{"compound": "α-Si3N4", "space_group": "P31c", "system": "-1% biaxial strain in the (10-10) plane", "method": "SevenNet-0 (machine-learned potential)", "energy relative to the unstrained cell [meV/atom]": 3.016, "mean in-plane stress, positive in tension [GPa]": -4.586}
{"compound": "CSi3O8", "space_group": "P3m1", "method": "MACE-MPA-0 (machine-learned potential)", "volume [Å³/atom]": 15.3}
{"compound": "TiVS4", "space_group": "P-3m1", "method": "PBE+D3(BJ)", "density of states within about 0.4 eV of the Fermi level [states/eV per atom]": 0.444, "spin polarisation near the Fermi level [%]": 12.23, "largest spin moment on one atom [μB]": 0.653}
{"compound": "ZnTlGaO4", "space_group": "R3m", "system": "under 1.5 GPa", "method": "WC", "volume [Å³/atom]": 12.3}
{"compound": "ordered AlP0.75As0.25", "space_group": "P-4m2", "method": "GGA-PBE", "volume [Å³/atom]": 21.5}
{"compound": "LiBiO3", "space_group": "R-3c", "system": "in the LiNbO3 lattice", "method": "GGA-PBE", "mean electron effective mass [m_e]": 0.51}
{"compound": "GeSi2N4", "space_group": "Cc", "system": "ε_[010] = -0.5%, uniaxial", "method": "GFN1-xTB (tight binding)", "mean electron effective mass [m_e]": 0.71}
{"compound": "TiSiO4", "space_group": "P-3m1", "method": "PBE+U", "theoretical band gap [eV]": 3.66}
{"compound": "c-ZrO2", "measured": "ZrO2 (monoclinic, P21/c): smallest direct gap 5.3 eV (electron energy loss spectroscopy)", "method": "GGA-PBE", "theoretical smallest direct gap [eV]": 3.851}
{"compound": "Sc2YGaN4", "space_group": "Pmmm", "system": "on the lattice of Sc2InGaN4", "method": "GGA-PBEsol", "remark": "without LO-TO splitting", "highest zone-center phonon frequency [cm-1]": 622}
{"compound": "ordered Ba0.5Sr0.5TiO3", "space_group": "P4mm", "measured": "Ba0.5Sr0.5TiO3 (alloy, Pm-3m): optical gap 3.2 eV (film, spin-coated at 8000 rpm on Si(100), annealed 850 C, reflectance Tauc plot)", "method": "HSE", "theoretical band gap [eV]": 3.29}
{"compound": "ordered Hf0.5Ti0.5TaO4", "space_group": "C222", "method": "vdW-DF-cx", "remark": "doubtful", "density of states within about 0.4 eV of the Fermi level [states/eV per atom]": 0.434, "spin polarisation near the Fermi level [%]": 62.75}
{"compound": "ordered Hg0.5Zn0.5S", "space_group": "P63mc", "system": "ε_[1-100] = +0.75%, uniaxial", "method": "GGA-PBE", "mean electron effective mass [m_e]": 0.06}
{"compound": "Sr2HfSnO6", "space_group": "P4/mmm", "system": "under 6 GPa", "method": "r²SCAN", "mean electron effective mass [m_e]": 0.34}
{"compound": "AgAl3", "space_group": "R-3m", "system": "in the NiAl3 lattice", "method": "GGA-PBE", "mean Fermi velocity [10⁵ m/s]": 9.110, "Drude plasma energy (mean over directions) [eV]": 9.440, "Drude plasma energy (in the basal plane) [eV]": 10.03, "Drude plasma energy (along c) [eV]": 8.145, "resistivity times mean free path, ρλ (mean over directions) [10⁻¹⁶ Ω m²]": 6.767, "resistivity times mean free path, ρλ (in the basal plane) [10⁻¹⁶ Ω m²]": 6.218}
{"compound": "Mn3Co3Sn2", "space_group": "P-4m2", "system": "-2.4% biaxial strain in the (001) plane, other dimensions held", "method": "WC", "net magnetic moment [μB/atom]": 1.29}
{"compound": "InGaAlAs3", "space_group": "Cm", "method": "GGA-PBE", "remark": "doubtful: the gap is so narrow that the bands may be inverted", "hole mass (harmonic mean over directions) [m_e]": 0.066}
{"compound": "MnFe4Pt2Co3", "space_group": "Pm", "method": "PET-OMat-S (machine-learned potential)", "volume [Å³/atom]": 12.7}
{"compound": "RbPb2PBr2", "space_group": "P-6m2", "system": "ε_biax = -2% in the (0001) plane", "method": "RPBE", "energy relative to the unstrained cell [meV/atom]": 4.242, "mean in-plane stress, positive in tension [GPa]": -0.983}
{"compound": "Ti2N2O", "space_group": "I4/mmm", "method": "GGA-PBEsol", "theoretical band gap [eV]": 0.55}
{"compound": "ordered Mg0.2Hg0.2Zn0.6S", "space_group": "R3m", "method": "PET-OMat-S (machine-learned potential)", "formation energy [eV/atom]": -0.78}
{"compound": "ordered Sn0.5Si0.5O2", "space_group": "I41md", "system": "in the SnGeO4 lattice", "method": "HSE06@PBE", "theoretical band gap [eV]": 2.93}
{"compound": "Sr2CuO3", "space_group": "Immm", "system": "ε_[010] = -0.75%, uniaxial", "method": "r²SCAN", "density of states within about 0.2 eV of the Fermi level [states/eV per atom]": 0.117, "energy relative to the unstrained cell [meV/atom]": 0.464, "uniaxial stress, positive in tension [GPa]": -1.310}
{"compound": "Hg4Te3Se", "space_group": "P-43m", "method": "revPBE+D3(BJ)", "formation energy [eV/atom]": -0.05}
{"compound": "TaNbO5", "space_group": "Pmc21", "system": "+1.5% uniaxial deformation along [010], cell otherwise fixed", "method": "AM05", "remark": "doubtful", "mean electron effective mass [m_e]": 1.05}
{"compound": "ordered Sn0.5Ge0.5SSe", "system": "2D form, uniaxial ε = -2% along the shortest lattice translation", "method": "MS2", "ionization energy [eV]": 5.88}
{"compound": "Na3CuO3", "space_group": "P42/mnm", "method": "GGA-PBE", "theoretical smallest direct gap [eV]": 1.364}
{"compound": "Ti4NbN5", "space_group": "R-3m", "system": "+3% uniaxial deformation along [0001], cell otherwise fixed", "method": "GGA-PBE", "theoretical band gap [eV]": 0.00}
{"compound": "BaCaYPO6", "space_group": "F-43m", "method": "GGA-PBE", "remark": "doubtful: the cell is unstable against strain in DFT", "elastic constant C11 [GPa]": 278.4, "elastic constant C12 [GPa]": 94.10, "elastic constant C44 [GPa]": -246.4}
{"compound": "zinc blende ZnO", "system": "ε_biax = +1% in the (111) plane", "method": "RPBE", "energy relative to the unstrained cell [meV/atom]": 1.661, "mean in-plane stress, positive in tension [GPa]": 2.160}
{"compound": "LaCN2Cl", "space_group": "P21/m", "method": "GGA-PBE", "theoretical band gap [eV]": 3.41}
{"compound": "ordered In0.5Al0.5P0.5As0.5", "space_group": "Pmm2", "system": "in the InGaPAs lattice", "method": "PET-OMat-S (machine-learned potential)", "shear modulus (Hill average) [GPa]": 34.27, "Young's modulus (Hill average) [GPa]": 86.43, "Poisson's ratio (Hill average)": 0.261, "longitudinal speed of sound in a polycrystal [km/s]": 5.082, "transverse speed of sound in a polycrystal [km/s]": 2.890, "elastic Debye temperature [K]": 326.9}